formula & space group & system & method & remark & theoretical bandgap energy [eV] & observed \\
\hline
hafnium titanium zirconium oxide Hf$_{2}$TiZrO$_{8}$ & I$\bar{4}$ & - & r2SCAN meta-GGA & - & 3.9 & - \\
alpha-B & R-3m & (10-11) surface, 8.0 Å film & SOGGA & - & 0.0 & bulk B (β-B, R-3m): band gap = 1.5 eV \\
NaBaHgBi intermetallic & F$\bar{4}$3m & (110)-oriented surface, 5.7-Å-thick slab & r2SCAN+SOC & - & 0.8 & - \\
SbSeCl & C2/m & - & HISS & - & 1.8 & - \\
magnesium indium phosphide MgIn$_{2}$P$_{2}$ & P6$_{3}$/mmc & (10$\bar{1}$0)-oriented surface, 13.6-Å-thick slab & HSE06 hybrid DFT & - & 0.0 & - \\
palladium chromium oxide PdCrO$_{4}$ & I4$_{1}$md & - & HISS & doubtful & 1.7 & - \\
LiAg2PSe4 & I-42m & - & M06-SX & - & 2.1 & - \\
iron (Fe) & Fm$\bar{3}$m & - & vdW-DF-C09 & - & 0.0 & Fe (Im-3m): band gap = 0 eV (a metal, no gap) \\
cadmium zinc oxide CdZnO$_{2}$ & Cmc2$_{1}$ & (010)-oriented surface, 12.6-Å-thick slab & HSE06 hybrid DFT & - & 1.3 & - \\
hafnium niobium silicide HfNb$_{2}$Si$_{2}$ & P4/mbm & - & vdW-DF-C09 & - & 0.0 & - \\
PtAg$_{2}$ intermetallic & P$\bar{3}$m1 & (10$\bar{1}$1)-oriented surface, 9.2-Å-thick slab & r2SCAN meta-GGA & - & 0.0 & - \\
C$_{7}$NH$_{3}$Se & P1 & - & HSE06+D3(BJ) & - & 2.3 & - \\
CaLaIrZn intermetallic & C2 & - & HSE06 hybrid DFT & - & 0.0 & - \\
molybdenum ruthenium telluride Mo$_{2}$RuTe$_{4}$ & P$\bar{1}$ & (010)-oriented surface, 13.9-Å-thick slab & HSEsol & - & 0.7 & - \\
nickel tin telluride Ni$_{2}$SnTe$_{2}$ & P6$_{3}$/mmc & freestanding sheet, 1 ML & r2SCAN+D3(BJ) & - & 0.0 & - \\
LaGa2Si2 & P-3m1 & - & DFT (PBEsol) & - & 0.0 & - \\
BaZnGa intermetallic & P6$_{3}$/mmc & (11$\bar{2}$0)-oriented surface, 4.4-Å-thick slab & HSE06 hybrid DFT & - & 0.0 & - \\
Ru$_{5}$Ni$_{5}$IrCo intermetallic & Imm2 & - & r2SCAN meta-GGA & - & 0.0 & - \\
LaCoBC & P4/nmm & (001) surface, 7.7 Å film & HSE06 hybrid DFT & - & 0.0 & - \\
rubidium lutetium oxide RbLuO$_{2}$ & P6$_{3}$/mmc & (11$\bar{2}$0)-oriented surface, 5.1-Å-thick slab & BEEF-vdW & - & 1.1 & - \\
NiPt intermetallic & P2/m & - & r2SCAN+rVV10 & - & 0.0 & Pt0.5Ni0.5 (alloy, disordered fcc, Fm-3m): band gap = 0 eV (a metal, no gap) \\
chromium zinc carbide Cr$_{2}$ZnC & R$\bar{3}$m & (11$\bar{2}$0)-oriented surface, 5.6-Å-thick slab & DFT (PBEsol) & - & 0.0 & - \\
cadmium zinc oxide CdZn$_{2}$O$_{3}$ & Cc & (010)-oriented surface, 5.0-Å-thick slab & r2SCAN+D4 & - & 1.3 & - \\
Y$_{2}$O$_{2}$BrI & P4mm & freestanding sheet, 2-layer & HSE12 & - & 4.8 & - \\
barium copper selenide BaCu$_{2}$Se$_{2}$ & P$\bar{3}$m1 & (11$\bar{2}$0)-oriented surface, 8.3-Å-thick slab & HSE06 hybrid DFT & - & 1.9 & bulk BaCu2Se2 (Pnma): band gap = 1.8 eV (powder, 295 K, diffuse reflectance) \\
ZrCuAl & P-62m & (10-10) surface, 5.7 Å film & HSEsol & - & 0.0 & - \\
MgAgBi intermetallic & P4/nmm & (001)-oriented surface, 13.7-Å-thick slab & r2SCAN meta-GGA & - & 0.0 & - \\
WIr intermetallic & P4/mmm & - & DFT (PBEsol) & - & 0.0 & - \\
TaNi intermetallic & P4/nmm & (001)-oriented surface, 5.8-Å-thick slab & HISS+SOC & - & 0.0 & - \\
ZnGaAsS(11$\bar{2}$0) & R3m & 9.8-Å-thick slab & SG4 & - & 1.6 & - \\
Ti$_{2}$WNi intermetallic & P4/mmm & (110)-oriented surface, 8.8-Å-thick slab & HSE06 hybrid DFT & - & 0.0 & - \\
ZrTi5C6 & C2/m & (010) surface, 9.3 Å film & HSE06 hybrid DFT & - & 0.0 & - \\